AlAs; PBE; electron band mass: 0.33 m₀ [lab value: electron mass = 0.35 m_e (density-of-states, approximate)]
NbMo2 (space group P-3m1, no. 164); PBEsol; incompressibility: 247 GPa
GaBAs2 (space group P-4m2); PBEsol; modulus of rigidity (Hill average): 67.15 GPa; Hill-averaged Young's modulus: 163.5 GPa; elastic tensor component C11: 192.9 GPa; elastic tensor component C12: 28.68 GPa; elastic tensor component C13: 61.18 GPa
Pt3Au (space group Pm-3m); PET-OMAD-S (machine-learned potential); modulus of rigidity (Hill average): 40.05 GPa; Hill-averaged Young's modulus: 113.8 GPa; ω_max(Γ) of the simulation cell: 186.3 1/cm; mixing enthalpy (reference states: Pt and Au, both in space group Fm-3m): 53.13 meV atom⁻¹; polycrystalline Poisson's ratio ν (Hill average): 0.420; longitudinal sound speed in the polycrystalline material: 3.729 km/s
Nb4CN2 (space group I4/mmm); PBEsol; elastic tensor component C33: 556.1 GPa; elastic tensor component C44: 128.1 GPa; polycrystalline Poisson's ratio ν (Hill average): 0.265; longitudinal sound speed in the polycrystalline material: 7.799 km/s; transverse acoustic velocity v_T in polycrystalline form: 4.409 km/s; Debye temperature derived from elastic moduli: 639.2 K
TiNbC2 (space group R-3m, no. 166), in the unit cell of TiCrC2; PBEsol; electronic density of states near the Fermi level (within about 0.2 eV): 0.273 states/eV per atom; mean Fermi speed: 6.814 10⁵ m/s
Zr2HfCN2 (space group P-3m1); PBEsol; electronic density of states near the Fermi level (within about 0.2 eV): 0.284 states/eV per atom; modulus of rigidity (Hill average): 174.8 GPa; Hill-averaged Young's modulus: 427.5 GPa; elastic tensor component C11: 483.6 GPa; elastic tensor component C12: 133.1 GPa; elastic tensor component C13: 157.8 GPa
Hf2CO (space group P-3m1, no. 164), in the unit cell of Hf2CN; PBE; electronic density of states near the Fermi level (within about 0.2 eV): 0.245 states/eV per atom; mean Fermi speed: 3.925 10⁵ m/s
rock-salt MgSe (space group Fm-3m, no. 225); PBE; electron band mass: 0.29 m₀
SiO2 (space group I41/amd); PBEsol; frequency of the lowest Γ-point optical mode (negative values denote imaginary frequencies): 337.3 1/cm; direction-averaged lattice contribution to the thermal conductivity at 300 K: 84.89 W m-1 K-1; phonon thermal conductivity κ_ph in the plane normal to c at 300 K: 87.57 W m-1 K-1; lattice thermal conductivity parallel to c (300 K): 79.52 W m-1 K-1; Tr(κ_L)/3 at 300 K with zero isotopic mass variance: 86.03 W m-1 K-1 [lab value: SiO2 (amorphous, fused silica (transparent)): thermal conductivity = 1.38 W/(m K); SiO2 (phase not stated): thermal conductivity = 10.4 W/(m K) (single crystal, along c, 300 K); SiO2 (α-quartz, P3121): thermal conductivity = 6.5 W/(m K) (single crystal, in the basal plane)]
ZnO, +2.25% equibiaxial strain in (0001); PBEsol; average volume per atom: 12.0 Å³ per atom [lab value: unstrained ZnO (P63mc): volume = 11.80 Å³/atom (diffraction)]
CoRuAl2 (space group P4/mmm, no. 123), 1/1 SL; PET-OMat-S (machine-learned potential); incompressibility: 180 GPa
CdO (space group Fm-3m, no. 225), -1.5% equibiaxial strain in (111); PBE+D3(BJ); E_strain: 3.605 meV atom⁻¹; mean in-plane stress (negative in compression): -2.944 GPa
SnPb3Se4 (space group Pm-3m, no. 221); B3LYP (remark: doubtful: it includes the strain energy of another functional's geometry); alloy formation enthalpy from the Fm-3m parent compounds PbSe and SnSe: 15.03 meV atom⁻¹
CsCl-type RuAl, under 12 GPa; PET-OMAD-S (machine-learned potential); incompressibility: 258 GPa [lab value: RuAl (Pm-3m) at ambient pressure: bulk modulus = 208 GPa (polycrystal, experimental column of Table 8)]
BSb (space group F-43m, no. 216); PBEsol; electron band mass: 0.34 m₀
clausthalite (PbSe); PBEsol; lattice parameter a: 6.106 Å; mass density: 8.348 g cm⁻³; mean nearest-neighbour distance: 3.053 Å; mean interatomic distance between selenium and its 6 nearest neighbouring atoms: 3.053 Å [lab value: a = 6.14 Å (rock salt, 298 K), density = 8.274 g/cm³ (NaCl type, 300 K)]
Pt (space group Fm-3m); PBE; average volume per atom: 15.7 Å³ per atom [lab value: volume = 15.09 Å³/atom (diffraction)]
ordered AlP0.5As0.5 (space group P3m1, no. 156); HSE06; computed lowest direct bandgap: 2.725 eV
ordered Ga0.5Al0.5As (space group P-4m2, no. 115), in the unit cell of GaAlP2; PBEsol; computed lowest direct bandgap: 1.233 eV
hcp Ag (space group P63/mmc, no. 194), +1% equibiaxial strain in (0001); PBE; electronic density of states near the Fermi level (within about 0.2 eV): 0.294 states/eV per atom; mean Fermi speed: 13.05 10⁵ m/s; Drude plasma energy ħω_p averaged over directions: 8.821 eV; intraband plasma energy for polarisation parallel to the basal plane: 8.784 eV; Drude plasma energy ħω_p along the c axis: 8.894 eV; orientation-averaged ρλ product: 8.654 10⁻¹⁶ Ω m² [lab value: unstrained Ag (Fm-3m): plasma energy = 9.17 eV (Drude fit to measured dielectric function), plasma energy = 9.2 eV (optical constants)]
Si; PBE; average volume per atom: 20.4 Å³ per atom [lab value: volume = 20.02 Å³/atom (diffraction)]
B20 PtAl (space group P213), at 5 GPa; PBEsol (remark: without LO-TO splitting); highest optical phonon frequency at Γ: 362 1/cm
NaZnAs (space group P4/nmm, no. 129); PET-OMAD-S (machine-learned potential) (remark: without LO-TO splitting); highest optical phonon frequency at Γ: 223 1/cm